Simulation summary

Crystal; Symmetry; Case; lab value; Method; Cell volume per atom [Å^3/atom]
LiCa2NiN2; Pmmm; -; -; r²SCAN; 14.8
Ga2GeO5; C2/m; -; -; HSEsol; 11.3
CdTe3; Im-3m; -; -; r²SCAN; 30.2
RbNaAl2(CN2)4; P21212; -; -; r²SCAN; 12.1
Fe2ZnAl3; Amm2; no spin; -; r²SCAN; 12.5
YCuZnAs2; P3m1; -; -; HSEsol; 19.1
KGaSe2; I-4m2; -; -; HSE06+D3; 24.9
Mo2Zn3Ga; P63/mmc; -; -; r²SCAN; 13.9
silicon phosphide; P42/m; -; SiP (Cmc21): volume = 20.64 Å³/atom (293 K, diffraction); r²SCAN; 24.4
Cd2PI; P212121; -; -; r²SCAN; 33.4
Pb2LaCu3O7; Pmmm; -; -; r²SCAN; 13.2
nitrogen oxide trifluoride; P63mc; -; -; r²SCAN+rVV10; 13.3
LuHf3NiIr3Bi4; R3m; -; -; r²SCAN+rVV10; 21.7
Pd5ZnS; P4/mmm; -; -; r²SCAN; 14.9
MgBi2; Cmcm; -; -; r²SCAN+rVV10; 28.9
Hf2TiPt3Zn3; Cmcm; -; -; r²SCAN; 16.5